* cuprite dicopper oxide: PBEsol (remark: doubtful) Voigt–Reuss–Hill shear modulus 4.16 GPa, VRH Young's modulus 12.36 GPa, second-order elastic constant C11 159.6 GPa, second-order elastic constant C12 143.1 GPa, second-order elastic constant C44 2.53 GPa, Poisson's ratio from the Hill-averaged bulk and shear moduli 0.486; vs expt.: shear modulus = 10.3 GPa (single crystal, ultrasonic), Young's modulus = 30.12 GPa, C11 = 121 GPa, C12 = 108.6 GPa (cuprite, 293 K), C44 = 12.1 GPa (pulse-echo), Poisson's ratio = 0.455 (Cu2O type, Hill average from single-crystal elastic constants, ultrasonic pulse)
* zinc(II) oxide (ZnO) (space group F-43m): rigid-ion Morse (force field) Voigt–Reuss–Hill shear modulus 37.98 GPa, VRH Young's modulus 105.2 GPa, second-order elastic constant C11 171.9 GPa, second-order elastic constant C12 141.5 GPa, second-order elastic constant C44 68.87 GPa; vs expt.: ZnO (P63mc): Young's modulus = 120 GPa (303 K); ZnO (hexagonal, P63mc): shear modulus = 45 GPa (polycrystal, 293 K)
* SnPbSi6 (space group R3m): GFN1-xTB (tight binding) Voigt–Reuss–Hill shear modulus 13.27 GPa, VRH Young's modulus 36.33 GPa, second-order elastic constant C11 93.13 GPa, second-order elastic constant C12 43.90 GPa, second-order elastic constant C13 21.57 GPa, second-order elastic constant C33 68.43 GPa
* FePtNi6 (space group Fm-3m): EAM (force field) Voigt–Reuss–Hill shear modulus 73.18 GPa, VRH Young's modulus 195.1 GPa, second-order elastic constant C11 242.0 GPa, second-order elastic constant C12 171.1 GPa, second-order elastic constant C44 118.3 GPa, Poisson's ratio from the Hill-averaged bulk and shear moduli 0.333
* BiSbN2Cl2 (space group Cmmm): SevenNet-l3i5 (machine-learned potential) Voigt–Reuss–Hill shear modulus 36.62 GPa, VRH Young's modulus 96.56 GPa
* W2MoSe9 (space group Cmmm): PET-OMAD-S (machine-learned potential) Voigt–Reuss–Hill shear modulus 24.41 GPa, VRH Young's modulus 64.61 GPa
* CdZn3S2Se2 (space group P3m1): PET-OMAD-S (machine-learned potential) Voigt–Reuss–Hill shear modulus 25.98 GPa, VRH Young's modulus 68.62 GPa, second-order elastic constant C11 96.30 GPa, second-order elastic constant C12 48.35 GPa, second-order elastic constant C13 40.54 GPa, second-order elastic constant C33 124.1 GPa
* magnesium tin nitride (MgSnN2) (space group P3m1): PET-MAD-S 1.6 (machine-learned potential) Voigt–Reuss–Hill shear modulus 64.20 GPa, VRH Young's modulus 164.6 GPa, second-order elastic constant C11 227.1 GPa, second-order elastic constant C12 91.80 GPa, second-order elastic constant C13 70.78 GPa, second-order elastic constant C33 214.3 GPa
* InGaAlAs3 (space group P3m1): PBE (remark: doubtful) Voigt–Reuss–Hill shear modulus 31.28 GPa, VRH Young's modulus 78.97 GPa, second-order elastic constant C11 100.1 GPa, second-order elastic constant C12 39.26 GPa, second-order elastic constant C13 26.33 GPa, second-order elastic constant C33 114.3 GPa
* fcc elemental silver: GFN1-xTB (tight binding) Voigt–Reuss–Hill shear modulus 23.98 GPa, VRH Young's modulus 67.18 GPa, second-order elastic constant C11 133.5 GPa, second-order elastic constant C12 102.9 GPa, second-order elastic constant C44 32.40 GPa, Poisson's ratio from the Hill-averaged bulk and shear moduli 0.401; vs expt.: shear modulus = 30 GPa (bulk), Young's modulus = 76 GPa (fcc, annealed), C11 = 123 GPa, C12 = 93.7 GPa (single crystal, 298 K), C44 = 45.4 GPa (cubic, 298 K), Poisson's ratio = 0.37 (polycrystal, 295 K)
* MnFe2PtNi8 (space group Pmmm): MACE-MPA-0 (machine-learned potential) Voigt–Reuss–Hill shear modulus 100.8 GPa, VRH Young's modulus 259.5 GPa, Poisson's ratio from the Hill-averaged bulk and shear moduli 0.287, isotropic aggregate V_P 5.862 km/s, transverse sound velocity v_t of the polycrystalline aggregate 3.203 km/s, elastic Debye temperature θ_D 468.4 K
* InGa2PAs2 (space group P3m1): SevenNet-l3i5 (machine-learned potential) Voigt–Reuss–Hill shear modulus 29.63 GPa, VRH Young's modulus 75.75 GPa, second-order elastic constant C11 100.1 GPa, second-order elastic constant C12 36.90 GPa, second-order elastic constant C13 33.24 GPa, second-order elastic constant C33 105.0 GPa
* CoRuNi (space group P3m1): MACE-MPA-0 (machine-learned potential) Voigt–Reuss–Hill shear modulus 124.5 GPa, VRH Young's modulus 315.9 GPa, second-order elastic constant C11 435.1 GPa, second-order elastic constant C12 163.2 GPa, second-order elastic constant C13 117.4 GPa, second-order elastic constant C33 394.6 GPa
* Sc2PtCdZn2 (space group Amm2): PET-OMAD-S (machine-learned potential) Voigt–Reuss–Hill shear modulus 47.05 GPa, VRH Young's modulus 123.0 GPa
* YGaN2 (space group R-3m): AM05 (remark: doubtful: the cell is unstable against strain in DFT) Voigt–Reuss–Hill shear modulus 58.95 GPa, VRH Young's modulus 159.5 GPa, second-order elastic constant C11 323.9 GPa, second-order elastic constant C12 137.5 GPa, second-order elastic constant C13 94.97 GPa, second-order elastic constant C33 327.8 GPa
* Ni3Ag3Sn2 (space group Pmm2): MACE-MPA-0 (machine-learned potential) Voigt–Reuss–Hill shear modulus 29.82 GPa, VRH Young's modulus 81.33 GPa
* KInSn (space group F-43m): PET-MAD-S 1.6 (machine-learned potential) Voigt–Reuss–Hill shear modulus 13.79 GPa, VRH Young's modulus 35.23 GPa, second-order elastic constant C11 53.67 GPa, second-order elastic constant C12 12.75 GPa, second-order elastic constant C44 10.53 GPa, Poisson's ratio from the Hill-averaged bulk and shear moduli 0.278
* Hf2SSe3 (space group P3m1): PBE+D3(BJ) Voigt–Reuss–Hill shear modulus 26.87 GPa, VRH Young's modulus 64.83 GPa, second-order elastic constant C11 124.0 GPa, second-order elastic constant C12 23.68 GPa, second-order elastic constant C13 8.66 GPa
* RbMgNdHg (space group F-43m): PET-OMat-S (machine-learned potential) (remark: not the ground state) Voigt–Reuss–Hill shear modulus 9.54 GPa, VRH Young's modulus 24.98 GPa, second-order elastic constant C11 30.56 GPa, second-order elastic constant C12 17.54 GPa, second-order elastic constant C44 12.32 GPa, Poisson's ratio from the Hill-averaged bulk and shear moduli 0.310
* InGa2N3 (space group P3m1): PET-OMat-S (machine-learned potential) Voigt–Reuss–Hill shear modulus 83.32 GPa, VRH Young's modulus 209.6 GPa, second-order elastic constant C11 267.1 GPa, second-order elastic constant C12 82.32 GPa, second-order elastic constant C13 69.41 GPa, second-order elastic constant C33 322.2 GPa
* LuInGa2O6 (space group P-3m1): SevenNet-0+D3(BJ) (machine-learned potential) Voigt–Reuss–Hill shear modulus 68.16 GPa, VRH Young's modulus 180.5 GPa, second-order elastic constant C11 249.6 GPa, second-order elastic constant C12 134.6 GPa, second-order elastic constant C13 131.4 GPa, second-order elastic constant C33 245.2 GPa
* aluminium nitride (AlN) (space group Fm-3m): MACE-MPA-0 (machine-learned potential) Voigt–Reuss–Hill shear modulus 222.4 GPa, VRH Young's modulus 514.1 GPa, second-order elastic constant C11 445.2 GPa, second-order elastic constant C12 150.6 GPa, second-order elastic constant C44 293.2 GPa, Poisson's ratio from the Hill-averaged bulk and shear moduli 0.156; vs expt.: AlN (P63mc): shear modulus = 130 GPa, Young's modulus = 300 GPa (ceramic, 95% purity, zero open porosity), Poisson's ratio = 0.26
* IrNi3Si8 (space group P4/mmm): SevenNet-l3i5 (machine-learned potential) (remark: doubtful: it relaxed to a cell whose proportions differ from the given one's by over 8%) Voigt–Reuss–Hill shear modulus 22.15 GPa, VRH Young's modulus 63.60 GPa, second-order elastic constant C11 195.8 GPa, second-order elastic constant C12 133.4 GPa, second-order elastic constant C13 160.2 GPa, second-order elastic constant C33 195.1 GPa
* GaAlAs2 (space group P3m1): MACE-MPA-0 (machine-learned potential) Voigt–Reuss–Hill shear modulus 32.90 GPa, VRH Young's modulus 86.15 GPa, second-order elastic constant C11 123.2 GPa, second-order elastic constant C12 58.94 GPa, second-order elastic constant C13 40.99 GPa, second-order elastic constant C33 149.0 GPa
* rock-salt RbF (space group Fm-3m): LDA Voigt–Reuss–Hill shear modulus 16.59 GPa, VRH Young's modulus 43.50 GPa, second-order elastic constant C11 82.69 GPa, second-order elastic constant C12 16.23 GPa, second-order elastic constant C44 10.00 GPa; vs expt.: shear modulus = 12.74 GPa (rock salt, single crystal, 300 K, Hill average from single-crystal constants, ultrasonic pulse), Young's modulus = 33.35 GPa (NaCl structure, polycrystal, 298 K, Voigt-Reuss-Hill average of single-crystal constants, from single-crystal elastic constants), C11 = 55.2 GPa (NaCl type, single crystal, 298 K), C12 = 12.5 GPa (rock salt, single crystal), C44 = 9.1 GPa (rock salt, single crystal)
* Mg2Hg3SeTe4 (space group Imm2): PET-MAD-S 1.6 (machine-learned potential) Voigt–Reuss–Hill shear modulus 12.42 GPa, VRH Young's modulus 33.67 GPa, Poisson's ratio from the Hill-averaged bulk and shear moduli 0.355, isotropic aggregate V_P 3.006 km/s, transverse sound velocity v_t of the polycrystalline aggregate 1.424 km/s, elastic Debye temperature θ_D 147.8 K
* ScGaO3 (space group R3c): MACE-MPA-0 (machine-learned potential) Voigt–Reuss–Hill shear modulus 75.17 GPa, VRH Young's modulus 196.3 GPa, second-order elastic constant C11 303.6 GPa, second-order elastic constant C12 149.8 GPa, second-order elastic constant C13 99.75 GPa, second-order elastic constant C33 237.5 GPa
* CuPt-ordered Ga2PAs: GFN1-xTB (tight binding) Voigt–Reuss–Hill shear modulus 33.60 GPa, VRH Young's modulus 85.57 GPa, second-order elastic constant C11 113.8 GPa, second-order elastic constant C12 42.73 GPa, second-order elastic constant C13 33.59 GPa, second-order elastic constant C33 119.1 GPa
* Ga2TeSe (space group P3m1): PBEsol+D3 Voigt–Reuss–Hill shear modulus 18.57 GPa, VRH Young's modulus 46.21 GPa, second-order elastic constant C11 82.46 GPa, second-order elastic constant C12 24.29 GPa, second-order elastic constant C13 13.18 GPa
* C15 CaNi2 (space group Fd-3m): PET-OMat-S (machine-learned potential) Voigt–Reuss–Hill shear modulus 42.58 GPa, VRH Young's modulus 110.7 GPa, second-order elastic constant C11 138.0 GPa, second-order elastic constant C12 68.83 GPa, second-order elastic constant C44 48.94 GPa, Poisson's ratio from the Hill-averaged bulk and shear moduli 0.299
* Hg3S2Se (space group Imm2): PET-OMat-S (machine-learned potential) Voigt–Reuss–Hill shear modulus 15.91 GPa, VRH Young's modulus 42.80 GPa, Poisson's ratio from the Hill-averaged bulk and shear moduli 0.345, isotropic aggregate V_P 3.034 km/s, transverse sound velocity v_t of the polycrystalline aggregate 1.475 km/s, elastic Debye temperature θ_D 162.1 K
* Nb3Mo3C2N4 (space group P-3m1): PET-MAD-S 1.6 (machine-learned potential) Voigt–Reuss–Hill shear modulus 159.7 GPa, VRH Young's modulus 402.2 GPa, second-order elastic constant C11 413.7 GPa, second-order elastic constant C12 165.9 GPa, second-order elastic constant C13 208.2 GPa, second-order elastic constant C33 558.7 GPa